First-principles data

r²SCAN+SOC gives tetragonal AgIn₃Sb₂Te₂ (P4̄m2, #115) (+3% equibiaxial strain in (001)) (remark: doubtful: the gap is so narrow that the bands may be crossed or inverted) a calculated direct band gap of 0.045 eV. HSEsol gives rhombohedral Hg₄S₃Se₂Zn (R3m, #160) a calculated direct band gap of 0.247 eV. r²SCAN gives rhombohedral In₃O₈ScZn₂ (R3̄m, #166) a calculated direct band gap of 2.538 eV. r²SCAN predicts that SrTiO3 (P21/m) has a calculated direct band gap of 4.587 eV. When SrTiO3 (cubic perovskite) is measured, the smallest direct gap is 3.75 eV (298 K, Gamma-Gamma). GGA-PBEsol gives tetragonal Ag₂GeMgS₄ (I4̄, #82) a calculated direct band gap of 1.150 eV. DD-r²SCANH gives orthorhombic ordered In₀.₅Al₀.₅N (Pmn2₁, #31) (uniaxial strain ε = +0.8% along [010]) a calculated direct band gap of 2.484 eV. Experimentally, In0.5Al0.5N (alloy, wurtzite, P63mc) has an optical gap of 2.56 eV (film, sputtered on sapphire, degenerate n-type 10^20-10^21 cm-3, Burstein-Moss shifted). GW (G0W0@HSE06) gives rhombohedral potassium niobate ((112̄0) in-plane biaxial strain of +2%, no out-of-plane cell relaxation) a calculated direct band gap of 5.482 eV. HSE predicts that hexagonal ordered Mo₀.₂₅W₀.₇₅Te₂ (P6̄m2, #187) has a calculated direct band gap of 1.435 eV. WC gives tetragonal ordered Rb₂S₀.₅Se₀.₅ (P4/mmm, #123) a calculated direct band gap of 1.901 eV. TASK predicts that tetragonal NbO₅V (P4/nmm, #129) (under an applied pressure of 9 GPa) has a calculated direct band gap of 2.563 eV. evGW0@PBEsol gives tetragonal ordered In₀.₅Al₀.₅P (P4̄m2, #115) (+1% equibiaxial strain in (001)) a calculated direct band gap of 2.405 eV. In the lab, In0.5Al0.5P (zincblende random alloy, F-43m) shows a smallest direct gap of 2.6 eV (film, low-temperature optical absorption). HSE predicts that rhombohedral ordered Sn₀.₁Si₀.₉ (R3m, #160) (using the GeSi₉ cell parameters) (remark: doubtful) has a calculated direct band gap of 1.102 eV. GW (G0W0@PBE) predicts that Mg4SeTe3 (I-42m) (+1.6% biaxial strain in the (001) plane) has a calculated direct band gap of 3.418 eV. vdW-DF3-opt1 predicts that orthorhombic InN₆Sc₅ (Pmmm, #47) has a calculated direct band gap of 0.430 eV. WC gives trigonal CF₂N₂Sr₂ (P3̄m1, #164) a calculated direct band gap of 3.854 eV. HSE predicts that Al5As3Se3 (Pmm2) has a calculated direct band gap of 2.148 eV. DD-r²SCANH gives Ag3VSSe3 (R3m) a calculated direct band gap of 2.217 eV. r²SCAN+D3(BJ) gives 1T-titanium disulfide (strained +2.25% in shear between [112̄0] and [11̄00]) (remark: doubtful: the gap is so narrow that the bands may be crossed or inverted) a calculated direct band gap of 0.502 eV. r²SCAN gives TaNbCo2Si2 (P-4m2) a calculated direct band gap of 1.551 eV. r²SCAN+D4 predicts that monoclinic Al₄GaInN₃P₃ (Cm, #8) (uniaxial strain ε = +3% along [100]) has a calculated direct band gap of 0.497 eV. DFT-LDA predicts that trigonal Cs₂F₆Pd (P3̄m1, #164) (under an applied pressure of 5 GPa) has a calculated direct band gap of 2.173 eV. HSE gives MgSnZn2Te4 (I-4) (on the lattice of CdSnZn2Te4) a calculated direct band gap of 1.872 eV. HISS predicts that rhombohedral Al₄In₃P₇ (R3m, #160) (uniaxial strain ε = +1.2% along [11̄00]) has a calculated direct band gap of 2.966 eV. HSE gives tetragonal Cs₂H₄Mg (I4/mmm, #139) a calculated direct band gap of 4.250 eV.